Simulation summary

* CoVSi (F-43m): MS2 volume 13.0 Å³/atom; vs lab value: CoVSi (Pnma): volume 12.23 Å³/atom (293 K, diffraction)
* Rb2Li2Cd2Se3S (C2): r²SCAN mean electron mass 0.23 m_e
* alpha-B (R-3m), +2.4% biaxial strain in the (0001) plane: r²SCAN (remark: without LO-TO splitting) top optical phonon 1160 cm-1
* WMoPtNi (Pmmm): PET-OMat-S (machine-learned potential) volume 14.4 Å³/atom
* cubic K2RbIrH6 (Fm-3m, cubic): r²SCAN density 3.920 g/cm³, mean distance to the nearest neighbour 2.032 Å, lattice constant a 8.496 Å, mean distance from K to its 12 nearest neighbours 3.038 Å
* ordered In$_{1.5}$Al$_{0.5}$S$_3$ (Cm): CHGNet 0.3.0+D3(BJ) (machine-learned potential) (remark: without LO-TO splitting) top optical phonon 480 cm-1
* cristobalite-type AlPO$_4$ (I-4), -1% biaxial strain in the (001) plane: r2SCAN+rVV10 energy relative to the unstrained cell 0.624 meV/atom, mean in-plane stress, positive in tension -0.311 GPa
* InAgHf (P6$_3$/mmc), on the lattice of HfPdIn: r²SCAN phonon-limited resistivity at 300 K 22.6 μΩ cm